MACE-MPA-0 (machine-learned potential) run on tetragonal Rb2MgGeTe4 (I-42m, no. 121) finished: volume = 38 Å3/atom
r²SCAN run on In4GaP5 (I-4) finished: volume = 25 Å3/atom
SevenNet-l3i5+D3(BJ) (machine-learned potential) run on monoclinic MgV2O2F8 (C2/m, no. 12) finished: volume = 15 Å3/atom
r²SCAN run on tetragonal Rh4Ni (I4/m, no. 87), at 2.5 gigapascals finished: volume = 13 Å3/atom
MACE-MPA-0 (machine-learned potential) run on orthorhombic Nb5Ag (Cmmm, no. 65), -3% uniaxial deformation along [100] finished: volume = 18 Å3/atom
r²SCAN run on cubic AgICl6 (Fm-3m, no. 225) finished: volume = 34 Å3/atom
PET-OMAD-S (machine-learned potential) run on tetragonal ordered Sr0.5Ca0.5RuGe (P4mm, no. 99) finished: volume = 21 Å3/atom
rev-vdW-DF2 run on cubic NbIr3 (Pm-3m, no. 221), +1% uniaxial deformation along [110] finished: volume = 15 Å3/atom [measured: unstrained NbIr3 (Pm-3m): volume = 14.75 Å³/atom (diffraction)]
PBEsol run on orthorhombic KBeBr3 (Cmc2_1, no. 36) finished: volume = 30 Å3/atom
MACE-MPA-0 (machine-learned potential) run on rhombohedral Cr3N2 (R-3m, no. 166), -0.8% uniaxial deformation along [1-100] finished: volume = 9 Å3/atom
HSE06 run on rhombohedral KBrF2 (R-3m, no. 166) finished: volume = 25 Å3/atom
PBEsol run on orthorhombic Cu2HgGeS2Te2 (Fmm2, no. 42), -0.8% (010) biaxial strain finished: volume = 23 Å3/atom
CHGNet 0.3.0+D3(BJ) (machine-learned potential) run on monoclinic TaNO (C2/m, no. 12) finished: volume = 14 Å3/atom [measured: volume = 13.51 Å³/atom (diffraction)]
EAM (force field) run on rhombohedral Ni5Pd (R32, no. 155) finished: volume = 12 Å3/atom
r2SCAN+rVV10 run on tetragonal SrMnSn (P4/nmm, no. 129) finished: volume = 28 Å3/atom [measured: volume = 27.89 Å³/atom (diffraction)]
MACE-MPA-0 (machine-learned potential) run on rhombohedral strontium hafnium oxide (R-3c, no. 167) finished: volume = 14 Å3/atom
PET-OMat-S (machine-learned potential) run on monoclinic copper germanium sulphide (Cc, no. 9), +0.75% (001) biaxial strain finished: volume = 19 Å3/atom
PET-OMAD-S (machine-learned potential) run on tetragonal InAl5 (P4/mmm, no. 123) finished: volume = 18 Å3/atom
MACE-MPA-0 (machine-learned potential) run on tetragonal ordered Ba0.25Ca0.75Te (P4/mmm, no. 123) finished: volume = 36 Å3/atom
MS2 run on AuInSb2 (P4/mmm) finished: volume = 24 Å3/atom
LDA run on cubic ZrFeRhGa (F-43m, no. 216), at 12 gigapascals finished: volume = 13 Å3/atom
r²SCAN run on tetragonal AgAuZnSiTe4 (I-4, no. 82) finished: volume = 30 Å3/atom
PET-OMat-S (machine-learned potential) run on hexagonal SrPd2In (P6_3/mmc, no. 194), -0.5% uniaxial deformation along [11-20] finished: volume = 24 Å3/atom
PBEsol run on hexagonal manganous oxide (P6_3mc, no. 186) (remark: not the ground state) finished: volume = 13 Å3/atom [measured: MnO (Fm-3m): volume = 10.98 Å³/atom (diffraction)]
PBEsol run on Ba2Rh2Si3Ge3 (C2) finished: volume = 20 Å3/atom
PET-OMat-S (machine-learned potential) run on orthorhombic ordered CaMgAu2Al0.5Ga0.5 (C222, no. 21) finished: volume = 22 Å3/atom
vdW-DF3-opt2 run on tetragonal ordered MgS0.5Te0.5 (I-42d, no. 122), at 2 gigapascals finished: volume = 27 Å3/atom
r²SCAN run on monoclinic AlInSSe2 (Cc, no. 9) finished: volume = 27 Å3/atom
r²SCAN run on rhombohedral Sc2SbTe (R3m, no. 160) finished: volume = 26 Å3/atom
HSE06 run on trigonal Sc2Pt3Zn (P-3m1, no. 164) finished: volume = 17 Å3/atom
LDA run on rhombohedral Sb4Se3 (R-3m, no. 166), at 3 gigapascals finished: volume = 25 Å3/atom
PBEsol run on cubic Re3Sn (Pm-3n, no. 223) finished: volume = 16 Å3/atom